Tl2TeO3 in P-1 | DFT (r2SCAN) | magnetic moment per atom 0.00 μ_B/atom
orthorhombic Al2 Rh1 Zn1 in #67 | DFT (r2SCAN) | enthalpy of formation -0.58 eV atom⁻¹
orthorhombic Nd1 O9 Ta3 in #26, non-spin-polarized | DFT (r2SCAN) | V/N 13.8 Å³/atom [measured: Nd1 O9 Ta3 (P21/m): volume = 12.79 Å³/atom (diffraction)]
monoclinic N13 Ti10 in #12 | DFT (r2SCAN) | V/N 10.5 Å³/atom
triclinic Gd1 Ge38 Na1 S8 Se32 in #1 | DFT (r2SCAN) | enthalpy of formation -0.25 eV atom⁻¹
CaYGaGeO6 in P21, (012) surface | r²SCAN+rVV10 | E_surf 1.68 J m⁻²
(131)-oriented monoclinic Nb6 O1 surface in #12 | DFT (PBEsol) | work function φ 4.21 eV
LiY7Ir16O48 in P31m | DFT (r2SCAN) | G-modulus 53 GPa | modulus of elasticity 142 GPa